First-principles data

rhombohedral Sb₃AsTe₆ (R3m, #160) | r2SCANh | calculated E_g (direct) 0.67 eV | D_calc 6.13 g cm⁻³ | energy relative to competing phases 20 meV/atom
2H-AgGaO2 (P63/mmc) | r2SCAN | V/N 12.0 A^3/atom; vs expt.: AgGaO2 (Pna21): volume 13.59 Å³/atom (293 K, diffraction)
wurtz-kesterite ZnAg₂SiS₄, (010) slab | r2SCAN+rVV10 | E_surf 0.41 J/m²
orthorhombic W₁₂TiIn₁₁O₄₈ (Cmmm, #65) | r2SCAN+U (remark: the magnetic order is undecided) | maximum on-site magnetic moment 0.74 μB | magnetization 0.17 T | energy by which FM order is favored over the best competing order 0.0 meV per magnetic atom
tetragonal Pt₆ZrMg (P4/mmm, #123), (001) slab | r2SCAN | E_surf 1.96 J/m²
xenotime YPO4 (I41/amd) | r2SCAN | ε_∞ (r2SCAN) 3.12
monoclinic AlMgCaNaSi₄O₁₂ (C2, #5) | G0W0 from r2SCAN | calculated electronic energy gap E_g in the G0W0 approximation 8.83 eV
tetragonal ordered AlSb₀.₅P₀.₅ (I4̄2d, #122) | HSE06 | calculated E_g (direct) 1.81 eV | calculated E_g (with SOC) 1.71 eV
trigonal Rh₂Sr₉Na₃ (P3̄m1, #164) | r2SCAN (remark: the magnetic order is undecided) | magnetic moment per atom 0.05 μB/atom
monoclinic Ga₈Cd₁₆Ag₇NaS₃₂ (Cm, #8) | r2SCANh | ΔE_f -0.79 eV per atom
tetragonal HgLa₂O₂S₂ (P4₂/nmc, #137) | r2SCAN | magnetic moment per atom 0.00 μB/atom
rhombohedral PtK₆Sb₂ (R3̄m, #166) | r2SCAN+rVV10 | calculated energy band gap 0.36 eV